Computed values

crystal  space group  method  result  experiment
ScCrH4  P4/mmm  r2SCAN  net spin moment 0.50 Bohr magnetons per atom  -
tetragonal GaCoLa  P4/nmm  r2SCAN  maximum magnetic moment on an individual atom 1.47 μ_B; μ_0M_s 0.00 T; abs(P(E<sub>F</sub>)) 0.0 %; energy change from FM to the most stable non-FM ordering -34.3 meV per magnetic atom  -
Sr5Sn2P6  Pbam  r2SCAN  crystallographic density D<sub>x</sub> 4.06 g/cc; energy relative to competing phases 14 meV atom⁻¹; crystal binding energy relative to isolated atoms 3.78 eV atom⁻¹  -
monoclinic ScP<sub>3</sub>O<sub>9</sub>  Cc  r²SCAN+rVV10  E<sub>f</sub> -2.72 eV atom⁻¹  -
monoclinic Ga<sub>3</sub>SbTe<sub>3</sub>  Cm  HSE06  calculated band gap 0.72 eV  -
tetragonal AuCs  P4<sub>2</sub>/nmc  r2SCAN  E<sub>f</sub> -0.33 eV atom⁻¹  -
A15 RhNb<sub>3</sub>  -  r2SCAN  mean atomic volume 17.1 Å^3/atom  volume 16.73 Å³/atom (diffraction)
rhombohedral LaTlSe<sub>2</sub>  R-3m  HSEsol  net spin moment 0.00 Bohr magnetons per atom  -
orthorhombic Ga<sub>9</sub>Pt<sub>2</sub>Y<sub>3</sub>  Immm  r2SCAN  net spin moment 0.00 Bohr magnetons per atom  -
orthorhombic NbAgCs<sub>2</sub>Se<sub>4</sub>  Fddd  r²SCAN+rVV10  crystallographic density D<sub>x</sub> 3.25 g/cc; energy relative to competing phases 171 meV atom⁻¹; crystal binding energy relative to isolated atoms 3.74 eV atom⁻¹  -
cubic Li<sub>3</sub>As  Fm-3m  r2SCAN  crystallographic density D<sub>x</sub> 2.79 g/cc; energy relative to competing phases 32 meV atom⁻¹; crystal binding energy relative to isolated atoms 2.69 eV atom⁻¹  Li3As (Na3As type, P63/mmc): density 2.42 g/cm³
ReGaSi  I4mm  r2SCAN  mean atomic volume 13.6 Å^3/atom  -
Zn7In11Sn7P25  P1  r2SCAN  net spin moment 0.00 Bohr magnetons per atom  -
tetragonal MoSrRa<sub>2</sub>O<sub>6</sub>  I4/m  r2SCAN  mean atomic volume 16.3 Å^3/atom  -
orthorhombic Cs<sub>5</sub>S<sub>2</sub>Cl  P2<sub>1</sub>2<sub>1</sub>2<sub>1</sub>  HSE06 under pressure (with r²SCAN's cells and pressures)  volume deformation potential a<sub>V</sub> of the smallest direct HSE06 gap -3.25 eV  -
KNi2O4  R-3m  r²SCAN+U  maximum magnetic moment on an individual atom 1.65 μ_B; μ_0M_s 0.00 T; energy change from FM to the most stable non-FM ordering -2 meV per magnetic atom  -